Compound  Space group  System  Method  Remark  Result  observed
Sc₂Si₃  Imm2  -  r2SCAN-L  -  D(E) averaged from about 0.2 eV below to about 0.2 eV above E_F 0.376 states/eV per atom  -
Fe3Pb  P63/mmc  -  LDA  -  volume 14 Å³ per atom  -
LuAuSi  P6₃mc  -  PBEsol  -  basal-plane ρλ 54.63 10⁻¹⁶ Ω m²; product of resistivity and electron mean free path along the c direction 118.7 10⁻¹⁶ Ω m²; VRH Poisson's ratio 0.285; longitudinal wave speed c_L in a polycrystal 4.081 km s⁻¹; polycrystalline transverse sound velocity 2.238 km s⁻¹; Debye temperature from elastic wave velocities 280.1 K  -
Pb₂CdS₂Se  P3̄m1  under 2 GPa  PET-OMat-S (machine-learned potential)  -  volume 25 Å³ per atom  -
In2GaTe3  P-3m1  -2% biaxial strain in the (0001) plane  LDA  -  D(E) averaged from about 0.2 eV below to about 0.2 eV above E_F 0.391 states/eV per atom  -
SrLa2Se3  P-3m1  -  LDA  -  volume 27 Å³ per atom  -
CsZnSb  R3m  -  SCAN  doubtful: it includes the strain energy of another functional's geometry  formation energy per atom -0.4 eV/atom  -
CsMgAs  C2/m  -  r²SCAN  -  electron effective mass 0.18 m₀  -
BaPdZn2  R-3m  -  OFR2  -  D(E) averaged from about 0.2 eV below to about 0.2 eV above E_F 0.602 states/eV per atom; average band velocity magnitude at E_F 4.851 10⁵ m/s  -
Si₃Ge₂Sn  I4̄m2  under uniaxial strain of +2.4% in the [001] direction  B3LYP  -  computed VBM–CBM gap 1.3 eV  -
rock-salt InAs  Fm-3m  -3% uniaxial strain along [110]  HSE06  -  computed VBM–CBM gap 0.0 eV  unstrained InAs (zincblende, F-43m): band gap 0.35 eV (300 K)
HfZrInN  P3̄m1  -  mBEEF  -  D(E) averaged from about 0.2 eV below to about 0.2 eV above E_F 0.363 states/eV per atom  -
VRh3  Pm-3m  +1.5% uniaxial strain along [111], other dimensions held  MACE-MPA-0 (machine-learned potential)  without LO-TO splitting  top zone-centre optical mode 201 1/cm  -
Sc₂ZnAl  P4/mmm  (110)-plane biaxial strain: +3%  PET-OMAD-S (machine-learned potential)  without LO-TO splitting  top zone-centre optical mode 267 1/cm  -
Sc₂Co₃PtAg₂  Fmmm  -  r²SCAN  -  D(E) averaged from about 0.4 eV below to about 0.4 eV above E_F 0.518 states/eV per atom; near-E_F spin polarization -52.06 %; Γ-point frequency of the computational cell's topmost phonon branch 272.4 1/cm; largest single-site spin moment (m_max) 1.526 μ_B  -
CaAsPN₄  Cc  -  optB88-vdW  -  electron effective mass 0.64 m₀  -
InHf₂Ti  P4/mmm  -  PBEsol  -  wavenumber of the lowest-lying optical phonon at the Brillouin zone centre (negative if imaginary) 80.32 1/cm  -
CsB₂NbO₆  R3̄m  -  MACE-MPA-0 (machine-learned potential)  -  bulk modulus K 60 GPa  -
NiAuSn₄  P4/mmm  -  r²SCAN  -  room-temperature resistivity 14 μΩ-cm  -
MgTlO6I  P312  at 8 GPa  PBEsol  -  computed VBM–CBM gap 0.6 eV  -
AuSnSb  F4̄3m  -  r²SCAN  doubtful  D(E) averaged from about 0.2 eV below to about 0.2 eV above E_F 0.328 states/eV per atom  -
1T-palladium diselenide  -  under 5 GPa  rev-vdW-DF2  -  D(E) averaged from about 0.2 eV below to about 0.2 eV above E_F 0.422 states/eV per atom  -
HfTiGe  I4/mmm  -  PBEsol  -  formation energy per atom -0.7 eV/atom  -
Ga₂As₂STe₅  R3m  -  r2SCAN+rVV10  without LO-TO splitting  top zone-centre optical mode 255 1/cm  -
MgPbZnSe₃  P3m1  -  HSE06  without LO-TO splitting  top zone-centre optical mode 283 1/cm  -
CrB-type nickel monoboride  -  under uniaxial strain of -3% in the [010] direction  AM05  -  volume 8 Å³ per atom  unstrained NiB (Cmcm): volume 8.02 Å³/atom (diffraction)
Cd₄SSeTe₂  I4̄2m  in the unit cell of Hg₄SSeTe₂  HSE06  -  computed VBM–CBM gap 1.3 eV  -
PtMn  P4/mmm  +0.75% biaxial strain in the (110) plane  r²SCAN  -  (110) out-of-plane strain -0.761 %  -
CoRhAg₂Te₈  C2/m  -  HSE06  -  formation energy per atom -0.2 eV/atom  -
InGaAl3Sb5  Imm2  -  PET-OMAD-S (machine-learned potential)  -  formation energy per atom -0.1 eV/atom  -
Mg₂CaBN₃  P6₃/mmc  (0001)-plane biaxial strain: -0.5%  r²SCAN  -  ΔE vs. the undeformed cell 0.427 meV/atom; average in-plane stress (σ_xx + σ_yy)/2 (tensile > 0) -0.973 GPa  -
In₅Ga₂P₃As₄  R3m  -  vdW-DF3-opt2  doubtful: it includes the strain energy of another functional's geometry  formation energy per atom -0.2 eV/atom  -